{"compound": "ordered Ge0.25Si0.75", "space_group": "P-4m2, tetragonal", "method": "r²SCAN", "lattice constant a [Å]": 3.884, "lattice constant c [Å]": 5.485, "density [g/cm³]": 3.149, "mean distance to the nearest neighbour [Å]": 2.369, "shortest distance from Ge to its first shell of neighbours [Å]": 2.393, "longest distance from Ge to its first shell of neighbours [Å]": 2.393}
{"compound": "rhombohedral lanthanum aluminate", "system": "at a pressure of 4.5 GPa", "method": "GGA-PBEsol", "lattice constant a [Å]": 5.313, "lattice constant c [Å]": 12.96, "density [g/cm³]": 6.729, "mean distance to the nearest neighbour [Å]": 2.003, "shortest distance from La to its first shell of neighbours [Å]": 2.482, "longest distance from La to its first shell of neighbours [Å]": 2.831, "expt.": "LaAlO3 (perovskite, R-3c) at ambient pressure: density = 6.532 g/cm³ (from unit-cell volume); LaAlO3 (rhombohedrally distorted perovskite, R-3c) at ambient pressure: a = 3.79 Å (pseudo-cubic cell)"}
{"compound": "rhombohedral potassium niobate", "space_group": "R3m, rhombohedral", "system": "uniaxial [0001] strain of +0.5%", "method": "GGA-PBEsol", "lattice constant a [Å]": 5.650, "lattice constant c [Å]": 6.980, "density [g/cm³]": 4.646, "mean distance to the nearest neighbour [Å]": 2.073, "shortest distance from Nb to its first shell of neighbours [Å]": 1.901, "longest distance from Nb to its first shell of neighbours [Å]": 2.116, "expt.": "unstrained KNbO3 (distorted perovskite, Amm2): density = 4.62 g/cm³"}
{"compound": "lithium fluoride", "method": "GGA-PBEsol", "lattice constant a [Å]": 4.003, "density [g/cm³]": 2.686, "mean distance to the nearest neighbour [Å]": 2.002, "mean distance from F to its 6 nearest neighbours [Å]": 2.002, "expt.": "a = 4.03 Å (300 K), density = 2.64 g/cm³ (NaCl type)"}
{"compound": "rock-salt strontium sulfide", "space_group": "Fm-3m, cubic", "system": "at a pressure of 4 GPa", "method": "GGA-PBEsol", "lattice constant a [Å]": 5.848, "density [g/cm³]": 3.975, "mean distance to the nearest neighbour [Å]": 2.924, "shortest distance from Sr to its first shell of neighbours [Å]": 2.924, "longest distance from Sr to its first shell of neighbours [Å]": 2.924, "change in volume [%]": -6.306, "expt.": "SrS (cubic, Fm-3m) at ambient pressure: density = 3.7 g/cm³ (288 K); SrS (rock-salt, Fm-3m) at ambient pressure: a = 6 Å"}
{"compound": "B2 RuGa", "space_group": "Pm-3m", "system": "at 3 GPa", "method": "GGA-PBEsol", "lattice constant a [Å]": 2.977, "density [g/cm³]": 10.75, "mean distance to the nearest neighbour [Å]": 2.578, "shortest distance from Ru to its first shell of neighbours [Å]": 2.578, "longest distance from Ru to its first shell of neighbours [Å]": 2.578, "change in volume [%]": -1.282, "expt.": "RuGa (Pm-3m) at ambient pressure: a = 3.01 Å (diffraction)"}
{"compound": "cubic diamond (carbon)", "system": "at a pressure of 10 GPa", "method": "GGA-PBEsol", "lattice constant a [Å]": 3.529, "density [g/cm³]": 3.632, "mean distance to the nearest neighbour [Å]": 1.528, "shortest distance from C to its first shell of neighbours [Å]": 1.528, "longest distance from C to its first shell of neighbours [Å]": 1.528, "change in volume [%]": -2.116, "expt.": "C (diamond, Fd-3m) at ambient pressure: a = 3.57 Å (experimental reference value), density = 3.5 g/cm³ (CVD)"}
{"compound": "TiTaC", "space_group": "R3m", "method": "r²SCAN", "lattice constant a [Å]": 3.101, "lattice constant c [Å]": 14.61, "density [g/cm³]": 9.861, "mean distance to the nearest neighbour [Å]": 2.128}